Simulation summary

PET-OMat-S (machine-learned potential) predicts that potassium lithium oxide (KLiO) (#129) (remark: without LO-TO splitting) has a highest-frequency Γ mode without LO–TO splitting of 548 cm^-1.

DFT-PBEsol predicts that LiNbO3-type magnesium titanate has a me* of 1.82 m_e.

DFT-HSE06 predicts that the Ru-Ir-Zn-Pd compound RuIr2Zn6Pd3 (#65) has an electronic DOS in a window of about ±0.4 eV centered on the Fermi energy of 0.377 states/eV per atom.

rev-vdW-DF2 predicts that strontium lead telluride (SrPb2Te3) (#164) has an elastic stiffness coefficient c13 of 29.84 GPa, an elastic stiffness coefficient c33 of 58.05 GPa, an elastic stiffness coefficient c44 of 36.29 GPa, a polycrystalline Poisson's ratio ν (Hill average) of 0.252, a longitudinal wave speed cL in a polycrystal of 3.221 km/s and a shear sound speed (polycrystalline) of 1.856 km/s.

WC gives tantalum phosphide (TaP) (#109) (-2.4% strain applied along the [110] axis) an E(ε) − E(0) of 12.05 meV/atom and a uniaxial tensile stress (negative in compression) of -10.38 GPa.

DFT (LDA) predicts that Cu2ZnGeTe4 (I-4) (remark: without LO-TO splitting) has a highest-frequency Γ mode without LO–TO splitting of 214 cm^-1.

DFT-PBEsol gives Cu2HgZrSe2Te2 (#42) a lowest ω_opt(Γ) (< 0 if imaginary) of 22.17 cm^-1.

DFT-PBEsol gives In3AlP2As2 (#38) (+1% strain applied along the [001] axis) a lowest ω_opt(Γ) (< 0 if imaginary) of 43.28 cm^-1.

DFT (LDA) gives orthorhombic beryllium silicon nitride (#33) a V/N of 8 Å³/atom. In the lab, BeSiN2 (Pna21) shows a volume of 8.36 Å³/atom (diffraction).

r2SCAN+SOC predicts that Pt2Rh (P-3m1) has a V/N of 15 Å³/atom.

SG4 predicts that rubidium silver selenide (RbAgSe) (#129) has a me* of 0.12 m_e.

DFT-r2SCAN predicts that SrCa3Te2S2 (#65) (biaxial ε∥ = +1.5%, (001) plane) has a maximum distance from Sr to its first-shell neighbors of 3.217 Å and an εzz (z normal to the (001) plane) of -0.860 %.

MACE-MPA-0 (machine-learned potential) predicts that NiSi (Immm) (remark: doubtful: it relaxed to a cell whose proportions differ from the given one's by over 8%) has a formation energy from the elements of -0.4 eV per atom. In the lab, NiSi (Pnma) shows a formation enthalpy of -21.41 kcal/mol (298 K).

DFT-PBEsol predicts that SrCaAuAs (F-43m) has a formation energy from the elements of -0.9 eV per atom.

PET-MAD-S 1.6 (machine-learned potential) gives Bi2AsS (#166) (remark: doubtful: it relaxed to a cell whose proportions differ from the given one's by over 8%) a lowest ω_opt(Γ) (< 0 if imaginary) of 63.74 cm^-1.

DD-r2SCANH gives LuAlO3 (Imma) a calculated lowest direct bandgap of 7.508 eV.